{"compound": "SnGeTe2", "space_group": "Pmn21", "method": "PBE", "calculated band gap [eV]": 0.22}
{"compound": "ordered Ga0.5In0.5As", "space_group": "No. 123", "method": "PBEsol", "volume [Å³ per atom]": 20.8}
{"compound": "Li2CoMn3O8", "space_group": "No. 160", "system": "(0001) biaxial strain, ε = -1%", "method": "PBEsol+U", "net magnetic moment [μB per atom]": 0.43}
{"compound": "TaNbO5", "space_group": "P2/m", "system": "+2.4% biaxial strain in the (001) plane, other dimensions held", "method": "r²SCAN", "remark": "doubtful", "hole mass (harmonic mean over directions) [m_e]": 5.022}
{"compound": "MoW2N3", "space_group": "No. 139", "system": "external pressure of 4 GPa", "method": "r²SCAN", "volume [Å³ per atom]": 10.2}
{"compound": "Cu3PS4", "space_group": "Pm", "method": "r²SCAN", "density [g/cm³]": 4.165, "mean distance to the nearest neighbour [Å]": 2.174}
{"compound": "ordered YSc0.5Al0.5N2", "space_group": "No. 160", "system": "ordered, space group R3m, 10% unlike pairs", "method": "LAK", "remark": "doubtful: it includes the strain energy of another functional's geometry", "formation energy [eV per atom]": -1.60}
{"compound": "Re", "space_group": "No. 194", "system": "+1% [0001] uniaxial strain", "method": "r²SCAN", "volume [Å³ per atom]": 14.8}
{"compound": "SrLiSn", "space_group": "P63/mmc", "system": "+1% biaxial strain in the (0001) plane", "method": "TPSS", "volume [Å³ per atom]": 29.1}
{"compound": "PdNi", "space_group": "P-3m1", "system": "-1% biaxial strain in the (0001) plane", "method": "revPBE", "calculated band gap [eV]": 0.00}
{"compound": "Sb2OS2", "system": "sheet, uniaxially strained in-plane by +1.2%, normal to a shortest lattice vector", "method": "r²SCAN", "calculated smallest direct gap [eV]": 2.308}
{"compound": "spinel MgLu2Se4", "method": "AM05", "volume [Å³ per atom]": 26.4}
{"compound": "ordered Ge0.3125Si0.6875", "space_group": "No. 6", "system": "(001) biaxial strain, ε = +1%", "method": "GFN1-xTB (tight binding)", "hole mass (harmonic mean over directions) [m_e]": 0.243, "energy relative to the unstrained cell [meV/atom]": 2.347, "mean in-plane stress, positive in tension [GPa]": 1.627}
{"compound": "CdF2", "system": "sheet, +3% in-plane biaxial strain", "method": "PW91", "ionization potential [eV]": 8.66}
{"compound": "Hf8C5", "space_group": "No. 166", "system": "(0001) biaxial strain, ε = -2%", "method": "revTPSS", "density of states within about 0.4 eV of the Fermi level [states/eV per atom]": 0.405}
{"compound": "SnCdSeTe", "space_group": "R3m", "method": "rVV10", "mean Fermi velocity [10⁵ m/s]": 4.591}
{"compound": "ScNbC2", "space_group": "No. 166", "method": "MACE-MPA-0 (machine-learned potential)", "volume [Å³ per atom]": 12.0}
{"compound": "Cu3Ge", "space_group": "No. 221", "method": "LDA", "volume [Å³ per atom]": 11.9}
{"compound": "InPS4", "space_group": "No. 82", "system": "+2% [100] uniaxial strain", "lab value": "unstrained InPS4 (I-4): band gap = 3.44 eV", "method": "HSE06@PBE", "calculated band gap [eV]": 3.33}
{"compound": "TiTaAl2", "space_group": "No. 123", "method": "PET-OMat-S (machine-learned potential)", "bulk modulus [GPa]": 129}
{"compound": "ordered Hf0.75Zr0.25O2", "space_group": "No. 115", "method": "GW (G0W0@PBEsol)", "calculated band gap [eV]": 6.06}
{"compound": "tetragonal PbTiO3", "space_group": "P4mm", "lab value": "highest zone-centre phonon = 626.8 cm⁻¹ (tetragonal perovskite, ceramic, 300 K, unpolarised Raman)", "method": "PBEsol", "remark": "without LO-TO splitting", "highest zone-center phonon frequency [cm⁻¹]": 653}
{"compound": "gamma-Ta5Si3", "system": "(0001) biaxial strain, ε = +1%", "lab value": "unstrained Ta5Si3 (hexagonal, P63/mcm): band gap = 0 eV (metallic, no gap)", "method": "PBEsol", "calculated band gap [eV]": 0.00}
{"compound": "γ''-FeN", "system": "-1.6% [110] uniaxial strain", "method": "PBEsol", "calculated band gap [eV]": 0.00}
{"compound": "CsCrSiO4", "space_group": "No. 62", "method": "PBE+U", "net magnetic moment [μB per atom]": 0.43}
{"compound": "InGaO3", "space_group": "No. 194", "system": "(0001) biaxial strain, ε = -1.6%", "lab value": "unstrained InGaO3 (P63/mmc): volume = 11.42 Å³/atom (diffraction)", "method": "r²SCAN", "volume [Å³ per atom]": 11.3}
{"compound": "B5NP2As2", "space_group": "R3m", "method": "MACE-MPA-0 (machine-learned potential)", "remark": "without LO-TO splitting", "highest zone-center phonon frequency [cm⁻¹]": 855}
{"compound": "ordered Ba0.5Sr0.5RuO3", "space_group": "No. 38", "system": "+2% [100] uniaxial strain", "method": "MACE-MPA-0 (machine-learned potential)", "energy relative to the unstrained cell [meV/atom]": 2.960, "uniaxial stress, positive in tension [GPa]": 3.526}
{"compound": "TaMoN2", "space_group": "No. 164", "method": "LDA", "remark": "doubtful: it includes the strain energy of another functional's geometry", "formation energy [eV per atom]": -1.31}
{"compound": "TiAl", "space_group": "No. 187", "system": "-3% (0001) biaxial strain, out-of-plane dimension fixed", "method": "EAM (force field)", "lowest optical phonon at the zone centre (negative if imaginary) [cm⁻¹]": 115.4}
{"compound": "Ba3Ti2ZrO9", "space_group": "No. 65", "system": "(001) biaxial strain, ε = -1.6%", "method": "r²SCAN", "lattice constant a [Å]": 5.649, "lattice constant b [Å]": 16.94, "lattice constant c [Å]": 4.133, "density [g/cm³]": 6.237, "mean distance to the nearest neighbour [Å]": 2.141, "shortest distance from Ti to its first shell of neighbours [Å]": 1.934}
{"compound": "Co3Ir", "space_group": "No. 25", "system": "(001) biaxial strain, ε = +1%", "method": "PBEsol", "net magnetic moment [μB per atom]": 1.28}